Calculated properties

| Compound | Symmetry | measured | Method | V/N [Å³/atom] |
|---|---|---|---|---|
| PbSnLa₄Ge₄ | P4/m | - | r2SCAN | 26.9 |
| InSb₂ | P6/mmm | - | LDA | 26.6 |
| Tl₂TeCl₄IBr | I4 | - | PBEsol | 30.6 |
| CoTi₂ | I4/mmm | CoTi2 (Fd-3m): volume = 12.70 Å³/atom (diffraction) | HSE06 | 14.8 |
| ζ-Ti₄N₃ | - | - | PBEsol | 10.5 |
| Ag₂Au₃ | I4/mmm | - | PET-OMat-S (machine-learned potential) | 17.8 |
| GaCo₅BC | Imm2 | - | PBEsol | 9.4 |
| Nb₂HfP | Cmcm | - | r2SCAN | 17.4 |